Pr2AuP3 (Pnma): calculated and measured properties

Volume
- experiment: 21.60 Å³/atom (diffraction)
- calculated, r²SCAN: 22.41 Å³/atom